{"compound": "InLiPCl", "space_group": "R3m", "system": "at 2 GPa", "method": "PBE+D3(BJ)", "theoretical minimum direct band gap [eV]": 1.438}
{"compound": "alpha-SnO", "space_group": "P4/nmm", "system": "(001) in-plane biaxial strain of -3.6%, no out-of-plane cell relaxation", "method": "PBE+D3(BJ)", "remark": "doubtful", "strain energy per atom [meV per atom]": 27.63}
{"compound": "NaCl-type MgTe", "system": "initially in the B1 phase", "method": "GW (G0W0@LDA)", "theoretical energy band gap [eV]": 1.15, "measured": "MgTe (F-43m): band gap = 3.6 eV"}
{"compound": "cubic perovskite CaCsF3", "system": "(001) in-plane biaxial strain of +2%", "method": "PET-OMAD-S+D3(BJ) (machine-learned potential)", "strain energy per atom [meV per atom]": 5.419, "half-trace of the in-plane stress tensor (compression negative) [GPa]": 2.349}
{"compound": "WAgP2Se6", "space_group": "C2", "method": "r2SCAN+rVV10", "density of states within about 0.2 eV of the Fermi energy [states/eV per atom]": 0.508}
{"compound": "Ge2NbZrO6", "space_group": "P4/mmm", "method": "GGA-PBEsol", "ρ [g/cc]": 5.381, "avg. NN distance rNN [Å]": 2.153, "cell length a [Å]": 4.038, "c-axis lattice parameter [Å]": 8.052, "average Ge-site bond length (12 nearest neighbors) [Å]": 2.854}
{"compound": "BiCuSCl2", "space_group": "Cmcm", "method": "optB88-vdW", "theoretical energy band gap [eV]": 0.60, "measured": "band gap = 1.44 eV (polycrystal, optical transmission)"}
{"compound": "CdPd2Ti", "space_group": "P4/mmm", "method": "MACE-MPA-0 (machine-learned potential)", "arithmetic mean of the Voigt and Reuss shear moduli [GPa]": 32.25, "VRH-averaged elastic modulus E [GPa]": 87.71, "C11 [GPa]": 123.6, "C12 [GPa]": 100.9, "C13 [GPa]": 92.44, "C33 [GPa]": 122.1}
{"compound": "CrHfSb2", "space_group": "P-3m1", "method": "GGA-PBEsol", "remark": "not the ground state", "net magnetization [μB per atom]": 0.68}
{"compound": "PbTlI3", "space_group": "Cmcm", "system": "strained +4.5% in shear between [001] and [100]", "method": "DFT-LDA", "theoretical minimum direct band gap [eV]": 1.975, "measured": "unstrained PbTlI3 (Cmcm): band gap = 2.3 eV"}
{"compound": "Ni", "space_group": "Fm-3m", "method": "DFT-LDA", "net magnetization [μB per atom]": 0.60, "measured": "saturation moment per atom = 0.6 μB (fcc)"}
{"compound": "Ni2Ge", "space_group": "P63/mmc", "system": "at 6 GPa", "method": "GGA-PBEsol", "cell volume per atom [Å³ per atom]": 11.1}